- AuMg$_{3}$Ca$_{2}$ (#166): r2SCAN phonon-limited resistivity at 300 K 14.2 μΩ cm
- NiCaBaSbO$_{6}$ (#216): r2SCAN density of states within about 0.4 eV of the Fermi level 0.161 states/eV per atom, highest zone-centre vibration of the computed cell 700.7 cm⁻¹
- chalcopyrite AlCuSe$_{2}$ (#122), (100)-plane biaxial strain: +2%: PBEsol volume 21.6 Å³/atom; vs observed: unstrained AlCuSe2 (I-42d): volume = 21.54 Å³/atom (diffraction)
- Bi$_{2}$Sc$_{6}$SbS$_{3}$ (#12), under uniaxial strain of +0.8% in the [010] direction: MACE-MPA-0 (machine-learned potential) (remark: without LO-TO splitting) highest zone-center phonon frequency 281 cm-1
- SnTi$_{2}$Sr$_{3}$O$_{9}$ (#164), under uniaxial strain of -2.4% in the [11$\bar{2}$0] direction: PBEsol lowest optical phonon at the zone centre (negative if imaginary) -54.34 cm⁻¹, mean electronic relative permittivity 5.325, long-wavelength refractive index (mean over directions) 2.308
- PdCo$_{3}$Fe$_{2}$ (#99), using the Fe$_{2}$Co$_{3}$Ni cell parameters: SevenNet-0 (machine-learned potential) lowest optical phonon at the zone centre (negative if imaginary) 65.40 cm⁻¹
- YHBrI (R3m): HSE06+D3(BJ) calculated band gap 3.99 eV
- H$_{3}$SBr (#160), under uniaxial strain of +3% in the [1$\bar{1}$00] direction: PBEsol+D4 volume 14.3 Å³/atom
- ZnNiPtHf (#216), +2% (111) biaxial strain, out-of-plane dimension fixed: PET-OMat-S (machine-learned potential) energy relative to the unstrained cell 13.00 meV/atom, mean in-plane stress, positive in tension 6.471 GPa
- InVO4 (I41/a): r2SCAN volume 10.9 Å³/atom; vs observed: InVO4 (Cmcm): volume = 13.53 Å³/atom (diffraction)
- AuPdHf$_{2}$ (#225): rSCAN calculated band gap 0.00 eV
- Sn$_{4}$O$_{2}$F$_{2}$IBr (#35): r2SCAN mean electronic relative permittivity 5.467, long-wavelength refractive index (mean over directions) 2.338
- Au$_{3}$Pt (#123): HSE12s density of states within about 0.2 eV of the Fermi level 0.306 states/eV per atom, mean Fermi velocity 10.14 10⁵ m/s
- Cs2ZnF4 (I4/mmm), on the lattice of Fr2ZnF4: HSEsol+SOC calculated smallest direct gap 7.512 eV
- SiSe2 (P-3m1): r2SCAN+D3(BJ) lowest optical phonon at the zone centre (negative if imaginary) 134.3 cm⁻¹
- δ′-NbN: HSE06 (remark: without LO-TO splitting) highest zone-center phonon frequency 693 cm-1
- BiYOS$_{2}$ (#46): PBEsol volume 20.0 Å³/atom
- loellingite FeAs$_{2}$: r2SCAN elastic Debye temperature 543.1 K; vs observed: Debye temperature = 510 K (single crystal, calorimetric, specific heat)
- 2H-VSe$_{2}$: HSE06+D3(BJ) (remark: without LO-TO splitting) highest zone-center phonon frequency 391 cm-1
- Cu$_{2}$IrHf (#123): PBEsol lowest optical phonon at the zone centre (negative if imaginary) 122.2 cm⁻¹, resistivity from phonons at 300 K (in the basal plane) 20.60 μΩ cm, resistivity from phonons at 300 K (along c) 52.09 μΩ cm, electron-phonon coupling constant λ 0.436, electrons' mean free path at 300 K 4.299 nm
- chalcopyrite SnMgAs$_{2}$, using the CdSnAs$_{2}$ cell parameters: mBJ calculated smallest direct gap 1.172 eV
- Cs5AgO2Te (P4/mmm): r2SCAN density 4.384 g/cm³, mean distance to the nearest neighbour 2.773 Å, lattice constant a 5.969 Å, lattice constant c 9.909 Å, mean distance from the Ag site to its 2 nearest neighbours 2.013 Å
- Au$_{2}$BaP$_{2}$ (#139): PBEsol volume 20.4 Å³/atom
- PtBa$_{4}$ (#221): PBEsol phonon-limited resistivity at 300 K 32.9 μΩ cm